First-principles data

DFT (PBEsol) gives monoclinic CsHF (space group C2/m, monoclinic) (+1.5% uniaxial strain along [100]) (remark: doubtful) a unit-cell parameter c of 8.529 Å and an average transverse strain of -0.274 %. r2SCAN+D3(BJ) predicts that rhombohedral InSCl (space group R3m, rhombohedral) (remark: doubtful: two programs disagree under rev-vdW-DF2) has a unit-cell parameter c of 18.54 Å. DFT (r2SCAN) gives monoclinic RbAgInF6 (space group C2, monoclinic) (remark: doubtful: two programs disagree under PBEsol) a unit-cell parameter c of 5.933 Å. DFT (r2SCAN) predicts that tetragonal La4SnSe3 (space group I4/mmm, tetragonal) (+0.8% uniaxial strain along [100]) has a unit-cell parameter c of 12.48 Å, a ρ of 6.170 g cm⁻³, an average nearest-neighbor distance of 3.104 Å, a minimum distance from Se to its nearest neighbors of 3.075 Å, a maximum first-shell bond length around selenium of 3.149 Å and an average transverse strain of -0.083 %. DFT (PBEsol) predicts that LaCeTiAlO6 (space group R3) (remark: doubtful) has a unit-cell parameter c of 13.09 Å. DFT (r2SCAN) predicts that trigonal ordered Sn1.5Si1.5Pb (space group P3m1, trigonal) (+1% biaxial strain in the (10-10) plane) has a unit-cell parameter c of 14.66 Å, a ρ of 5.727 g cm⁻³, an average nearest-neighbor distance of 2.651 Å, a minimum distance from Sn to its nearest neighbors of 2.618 Å, a maximum first-shell bond length around tin of 2.958 Å and a strain along the (10-10) plane normal of -0.513 %. DFT (r2SCAN) gives BeMg2Zn2Te5 (space group R3m) (remark: doubtful: two programs disagree under PBEsol) a unit-cell parameter c of 53.91 Å. hybrid DFT (HSE06) predicts that BaLaNO (space group R3m) (+1.5% biaxial strain in the (10-10) plane) has a unit-cell parameter c of 19.32 Å, a ρ of 6.319 g cm⁻³, an average nearest-neighbor distance of 2.555 Å, a minimum distance from O to its nearest neighbors of 2.596 Å, a maximum first-shell bond length around oxygen of 2.827 Å and a strain along the (10-10) plane normal of -1.266 %. DFT (r2SCAN) predicts that orthorhombic Pb4Ir2Pt2C3N (space group Fmmm, orthorhombic) (remark: doubtful: two programs disagree under PBEsol) has a unit-cell parameter c of 15.80 Å. DFT (r2SCAN) gives tetragonal Rb2MgGeTe4 (space group I-42m, tetragonal) (-1.6% biaxial strain in the (100) plane) a unit-cell parameter c of 7.122 Å, a ρ of 4.601 g cm⁻³, an average nearest-neighbor distance of 2.876 Å, a minimum distance from Mg to its nearest neighbors of 2.820 Å, a maximum first-shell bond length around magnesium of 2.820 Å and a strain along the (100) plane normal of 1.026 %. r2SCAN+rVV10 gives W2TiMoTe8 (space group P-6m2) (-1.5% uniaxial strain along [11-20]) a unit-cell parameter c of 28.33 Å, a ρ of 8.159 g cm⁻³, an average nearest-neighbor distance of 2.726 Å, a minimum distance from Te to its nearest neighbors of 2.721 Å, a maximum first-shell bond length around tellurium of 2.753 Å and an average transverse strain of 0.337 %. DFT (r2SCAN) gives 4H-SiC (+0.5% biaxial strain in the (10-10) plane) a unit-cell parameter c of 10.12 Å, a ρ of 3.197 g cm⁻³, an average nearest-neighbor distance of 1.886 Å, a minimum distance from C to its nearest neighbors of 1.885 Å, a maximum first-shell bond length around carbon of 1.902 Å and a strain along the (10-10) plane normal of -0.145 %. As measured, unstrained SiC (4H, P63mc) has a = 3.073, c = 10.05 Å. As measured, unstrained SiC (mixed 4H and 6H, P63mc) has a density of 3.21 g/cm³ (ceramic, sintered with 1.5 wt% C added, about 0.6 wt% O in powder). DFT (r2SCAN) predicts that rhombohedral NaLuPo2 (space group R-3m, rhombohedral) (+1.6% uniaxial strain along [11-20]) has a unit-cell parameter c of 22.98 Å, a ρ of 7.672 g cm⁻³, an average nearest-neighbor distance of 3.166 Å, a minimum distance from Lu to its nearest neighbors of 3.121 Å, a maximum first-shell bond length around lutetium of 3.139 Å and an average transverse strain of -0.400 %. DFT (r2SCAN) gives rhombohedral ZnSiAs2 (space group R3m, rhombohedral) (+2% biaxial strain in the (11-20) plane) a unit-cell parameter c of 19.66 Å, a ρ of 4.523 g cm⁻³, an average nearest-neighbor distance of 2.368 Å, a minimum distance from Si to its nearest neighbors of 2.302 Å, a maximum first-shell bond length around silicon of 2.530 Å and a strain along the (11-20) plane normal of -1.437 %. Experiment gives unstrained ZnSiAs2 (chalcopyrite, I-42d) a density of 4.7 g/cm³. DFT (r2SCAN) gives RuB (space group P-6m2) (+2% biaxial strain in the (10-10) plane) a unit-cell parameter c of 2.902 Å, a ρ of 8.992 g cm⁻³, an average nearest-neighbor distance of 2.189 Å, a minimum distance from Ru to its nearest neighbors of 2.189 Å, a maximum first-shell bond length around ruthenium of 2.208 Å and a strain along the (10-10) plane normal of -1.222 %. When unstrained RuB (P-6m2) is measured, a = 2.851, c = 2.855 Å (experimental value quoted from the source's ref. 10). r2SCAN+D3(BJ) gives rhombohedral ZnSiN2 (space group R3m, rhombohedral) (-1.5% biaxial strain in the (10-10) plane) a unit-cell parameter c of 15.26 Å, a ρ of 4.962 g cm⁻³, an average nearest-neighbor distance of 1.759 Å, a minimum distance from Si to its nearest neighbors of 1.634 Å, a maximum first-shell bond length around silicon of 1.634 Å and a strain along the (10-10) plane normal of 1.077 %. hybrid DFT (HSE06) gives low cristobalite (SiO2) (-1% biaxial strain in the (100) plane) a unit-cell parameter c of 7.028 Å, a ρ of 2.230 g cm⁻³, an average nearest-neighbor distance of 1.609 Å, a minimum distance from Si to its nearest neighbors of 1.609 Å and a maximum first-shell bond length around silicon of 1.610 Å. As measured, unstrained SiO2 (cristobalite, P41212) has a density of 2.26 g/cm³ (X-ray density, phase in fly ash sintered at 1200 C, X-ray diffraction). As measured, unstrained SiO2 (low-cristobalite, P41212) has a = 4.97, c = 6.94 Å. hybrid DFT (HSE06) predicts that rhombohedral K2TlAsCl6 (space group R3, rhombohedral) (+0.8% biaxial strain in the (11-20) plane) has a unit-cell parameter c of 19.66 Å, a ρ of 2.907 g cm⁻³, an average nearest-neighbor distance of 2.688 Å, a minimum distance from As to its nearest neighbors of 2.449 Å and a maximum first-shell bond length around arsenic of 2.578 Å. rVV10 gives trigonal ordered Sn0.6Ge0.4S2 (space group P-3m1, trigonal) (remark: doubtful) a unit-cell parameter c of 29.03 Å. DFT (r2SCAN) predicts that Cd2HgZn3S6 (space group P3m1) (+2% biaxial strain in the (10-10) plane) has a unit-cell parameter c of 20.15 Å, a ρ of 4.920 g cm⁻³, an average nearest-neighbor distance of 2.413 Å, a minimum distance from Zn to its nearest neighbors of 2.339 Å, a maximum first-shell bond length around zinc of 2.421 Å and a strain along the (10-10) plane normal of -1.982 %. DFT (r2SCAN) predicts that tetragonal Zr4AgGa (space group I422, tetragonal) (-2.4% uniaxial strain along [100]) has a unit-cell parameter c of 5.264 Å, a ρ of 7.258 g cm⁻³, an average nearest-neighbor distance of 2.817 Å, a minimum distance from Ag to its nearest neighbors of 2.632 Å, a maximum first-shell bond length around silver of 2.933 Å and an average transverse strain of 0.992 %. DFT (r2SCAN) gives Ca2O2Cl3 (space group C2/m) (-2% uniaxial strain along [100]) (remark: doubtful: two programs disagree under PBEsol) a unit-cell parameter c of 6.159 Å, a minimum distance from O to its nearest neighbors of 1.343 Å and a maximum first-shell bond length around oxygen of 1.343 Å. DFT (PBEsol) predicts that tetragonal BaS2 (space group I4/mmm, tetragonal) (remark: doubtful) has a unit-cell parameter c of 9.034 Å. DFT (r2SCAN) predicts that TaNbMo6 (space group P4/mmm) (+1% biaxial strain in the (100) plane) has a unit-cell parameter c of 6.435 Å, a ρ of 10.82 g cm⁻³, an average nearest-neighbor distance of 2.748 Å, a minimum distance from Nb to its nearest neighbors of 2.749 Å, a maximum first-shell bond length around niobium of 2.782 Å and a strain along the (100) plane normal of -0.936 %. r2SCAN+D3(BJ) gives tetragonal NbF4 (space group I4/mmm, tetragonal) (remark: doubtful) a unit-cell parameter c of 7.912 Å. Experimentally, NbF4 (I4/mmm) has a = 4.082, c = 8.161 Å (tetragonal). DFT (r2SCAN) gives Cs2MgH4 (space group I4/mmm) (+1.2% biaxial strain in the (100) plane) a unit-cell parameter c of 15.02 Å, a ρ of 3.509 g cm⁻³, an average nearest-neighbor distance of 2.320 Å, a minimum distance from Mg to its nearest neighbors of 1.943 Å, a maximum first-shell bond length around magnesium of 2.172 Å and a strain along the (100) plane normal of -0.624 %. Measurements on unstrained Cs2MgH4 (I4/mmm) find a = 4.326, c = 14.76 Å (X-ray and neutron powder diffraction at ambient conditions). hybrid DFT (HSE06) gives tetragonal MgBeGe2P4 (space group I-4, tetragonal) (-2% biaxial strain in the (110) plane) a unit-cell parameter c of 10.49 Å, a ρ of 3.282 g cm⁻³, an average nearest-neighbor distance of 2.251 Å, a minimum distance from P to its nearest neighbors of 2.173 Å, a maximum first-shell bond length around phosphorus of 2.458 Å and a strain along the (110) plane normal of 1.341 %. DFT (r2SCAN) predicts that stannite Cu2ZnSiTe4 (+2.4% biaxial strain in the (100) plane) has a unit-cell parameter c of 12.19 Å, a ρ of 5.593 g cm⁻³, an average nearest-neighbor distance of 2.589 Å, a minimum distance from Te to its nearest neighbors of 2.575 Å, a maximum first-shell bond length around tellurium of 2.689 Å and a strain along the (100) plane normal of -2.673 %. Experiment gives unstrained Cu2ZnSiTe4 (stannite, I-42m) a density of 5.77 g/cm³ (300 K, X-ray). Experiment gives unstrained Cu2ZnSiTe4 (tetragonal, I-42m) a = 5.98, c = 11.78 Å. DFT (r2SCAN) gives rhombohedral CaHgI2 (space group R-3m, rhombohedral) (+3% biaxial strain in the (11-20) plane) a unit-cell parameter c of 30.94 Å, a ρ of 4.504 g cm⁻³, an average nearest-neighbor distance of 3.420 Å, a minimum distance from Ca to its nearest neighbors of 3.142 Å, a maximum first-shell bond length around calcium of 3.175 Å and a strain along the (11-20) plane normal of -0.972 %. DFT (r2SCAN) gives Ga4AlAs3Sb2 (space group R3m) (+1.2% biaxial strain in the (10-10) plane) a unit-cell parameter c of 51.30 Å, a ρ of 5.022 g cm⁻³, an average nearest-neighbor distance of 2.516 Å, a minimum distance from Sb to its nearest neighbors of 2.591 Å, a maximum first-shell bond length around antimony of 2.678 Å and a strain along the (10-10) plane normal of -0.683 %. DFT (r2SCAN) predicts that hexagonal NbB2 (+1.6% biaxial strain in the (10-10) plane) has a unit-cell parameter c of 3.375 Å, a ρ of 6.703 g cm⁻³, an average nearest-neighbor distance of 2.002 Å, a minimum distance from Nb to its nearest neighbors of 2.452 Å, a maximum first-shell bond length around niobium of 2.474 Å and a strain along the (10-10) plane normal of -0.748 %. As measured, unstrained NbB2 (P6/mmm) has a density of 6.9 g/cm³. As measured, unstrained NbB2 (ε, AlB2 type, P6/mmm) has a = 3.089, c = 3.3 Å. DFT (r2SCAN) gives tetragonal LaIrAs (space group I41md, tetragonal) (-2% biaxial strain in the (100) plane) a unit-cell parameter c of 14.63 Å, a ρ of 10.31 g cm⁻³, an average nearest-neighbor distance of 2.674 Å, a minimum distance from As to its nearest neighbors of 2.414 Å, a maximum first-shell bond length around arsenic of 2.465 Å and a strain along the (100) plane normal of 2.515 %.